First-principles data

## NaBeSb (space group P-6m2)
LDA results
V/N: 22.4 Å^3/atom
lab value: NaBeSb (P63/mmc): volume = 23.10 Å³/atom (diffraction)

## YScAu2Ga2 (space group P-3m1), constrained to the YScCu2Ga2 lattice
LDA results
computed band gap Eg: 0.00 eV

## Au3VTe4 (space group P-43m), constrained to the Ag3VTe4 lattice
r2SCAN results
remark: without LO-TO splitting
ω_max(Γ): 246 cm-1

## KGa2F7 (space group Cmmm)
HSE06+BSE results
EB of the lowest-lying direct exciton: 1.171 eV
photon energy of the first optically allowed exciton resonance: 5.378 eV
n(589 nm) with excitonic effects: 1.567

## SbLaO3 (space group R3m)
HISS results
V/N: 20.7 Å^3/atom

## SnZn3Se2Te2 (space group R3m)
r2SCAN+rVV10 results
V/N: 27.6 Å^3/atom

## BaPdSnSi2 (space group I4mm)
WC results
density of states within about 0.2 eV of the Fermi energy: 0.362 states/eV per atom

## Nb5C2N3 (space group P-6m2)
PBEsol results
elastic stiffness constant C33: 809.5 GPa
elastic stiffness constant C44: 159.1 GPa
polycrystalline Poisson's ratio ν (Hill average): 0.250
vL (polycrystal): 8.377 km/s
polycrystalline transverse sound velocity: 4.838 km/s
Debye characteristic temperature from elastic data: 721.4 K

## WVSi2 (space group P-6m2)
BEEF-vdW results
V/N: 14.2 Å^3/atom

## Ag2LiAsTe4 (space group I-4)
PBEsol results
V/N: 29.9 Å^3/atom

## B3PAsSb (space group P3m1), -0.8% axial strain in the [0001] direction
HSE06 results
computed band gap Eg: 1.13 eV

## Ca2La4Sn2ON (space group I4/mmm)
WC results
formation energy: -1.41 eV/atom

## Pt7Ni2 (space group P-31m), at 7.5 GPa
PBEsol+DMFT results
largest long-lived d-shell local moment in the paramagnetic state: 0.509 μ_B
largest instantaneous d-shell magnetic moment: 1.058 μ_B
quasiparticle mass enhancement: 1.543

## GaAlN2 (space group Pmmn)
MN12-SX results
computed min. direct gap: 4.226 eV

## V2Cu2C (space group R-3m), on the lattice of V2Pd2C
r2SCAN results
density of states within about 0.2 eV of the Fermi energy: 0.783 states/eV per atom
orientationally averaged unscreened plasma frequency: 3.533 eV
Drude plasma frequency for light polarized in the basal plane: 3.555 eV
Drude ħω_p (c-axis component): 3.489 eV
bulk resistivity × MFP, directional mean: 11.22 10⁻¹⁶ Ω m²
resistivity–mean free path product in the basal plane: 10.58 10⁻¹⁶ Ω m²

## IrGe2 (space group Pnnm)
LDA results
density of states within about 0.2 eV of the Fermi energy: 0.415 states/eV per atom